Simulation summary

Calculations on Ba2CrSbO6 [C2/m] (on the lattice of Sr2CrSbO6) with HISS yield a net magnetic moment of 0.30 μB/atom. In the lab, MnPtGa (P63/mmc) shows a net moment of 1.1 μB/atom (saturated by a field of about 0.5 T along c, from 2 to 50 K, by magnetometry, on a single crystal). Calculations on hexagonal MnPtGa with r2SCAN+SOC yield a net magnetic moment of 1.35 μB/atom. With hybrid DFT (HSE06), we obtain for Cu2InFeSe4 [I-42m, No. 121] a net magnetic moment of 0.62 μB/atom. Measurements on SrFeO3 (Pm-3m) find a saturation moment per atom of 0.7 μB (in a saturating field, 4 K, pulsed-field magnetization along [111]). Calculations on cubic perovskite SrFeO3 [Pm-3m, No. 221] with WC yield a net magnetic moment of 0.70 μB/atom. With DFT (r2SCAN), we obtain for Ir2CoCuAl4 [C222] a net magnetic moment of 0.22 μB/atom. Calculations on Co4Ga3Ge [P4/mmm] with AM05 yield a net magnetic moment of 0.18 μB/atom. Calculations on RhNi7 [Fm-3m] with DFT (PBEsol) yield a net magnetic moment of 0.66 μB/atom. Calculations on CsVTe2 [C2/c, No. 15] with PBEsol+SOC yield a net magnetic moment of 0.50 μB/atom. With hybrid DFT (HSE06), we obtain for Ba2IrZnO6 [Fm-3m] (at 6 GPa) (remark: not the ground state) a net magnetic moment of 0.30 μB/atom. In experiments on Fe3Pt (Pm-3m), the saturation moment per atom is 2.15 μB. Calculations on L12-ordered Fe3Pt with DFT (LDA) yield a net magnetic moment of 2.03 μB/atom. With DFT (LDA), we obtain for NaFeI4 [I-4, No. 82] a net magnetic moment of 0.00 μB/atom. Calculations on Zn3Pt6CoNi2 [C2/m, No. 12] with HSE03 (remark: doubtful) yield a net magnetic moment of 0.45 μB/atom.